First-principles data

* C18H12AgS12 (P-1): LAK (remark: doubtful: it includes the strain energy of another functional's geometry) formation energy from the elements 0.00 eV per atom
* C22H12Te4 (P-1): DD-RSH-CAM computed bandgap energy 1.99 eV
* SnSi4 (I41/amd): DFT (PBEsol) θ_D from the mean sound velocity 441.9 K
* corundum-type In2O3 (R-3c), +0.75% shear strain between [0001] and [1-100]: r2SCAN meta-GGA computed min. direct gap 1.806 eV [measured: In2O3 (Ia-3): optical gap = 3.75 eV (direct, undoped)]
* Ba2MnSO6 (P4/mmm): r2SCAN+rVV10 (remark: not the ground state) electronic DOS in a window of about ±0.2 eV centered on the Fermi energy 0.108 states/eV per atom, spin polarisation in the vicinity of the Fermi level 29.98 %, maximum spin magnetic moment on a single atom 3.465 μ_B
* NpNi2Ge2 (I4/mmm): r2SCAN meta-GGA (remark: not the ground state) total magnetic moment per atom 0.82 Bohr magnetons per atom
* CsRbBa2P2 (P-4m2): HSE06 hybrid DFT harmonic mean of the directional hole effective masses 1.040 m₀
* Ba2GdSbO6 double perovskite: HSE06 hybrid DFT (remark: doubtful) harmonic mean of the directional hole effective masses 1.471 m₀
* C10H10Cl4N2Pt (C2/m), at 3 gigapascals: r2SCAN+rVV10+SOC m_e* 2.12 m₀
* Ni7Sn (P-6m2): GAM (remark: doubtful) formation energy from the elements -0.11 eV per atom
* V2MoO8 (C2/m), at 8 GPa: r2SCAN meta-GGA average volume per atom 12.0 Å³/atom [measured: V2MoO8 (Cmm2) at ambient pressure: volume = 13.18 Å³/atom (diffraction)]
* Li2ThBi2 (P-3m1): DFT (PBEsol) frequency of the lowest Γ-point optical mode (negative values denote imaginary frequencies) 68.86 cm⁻¹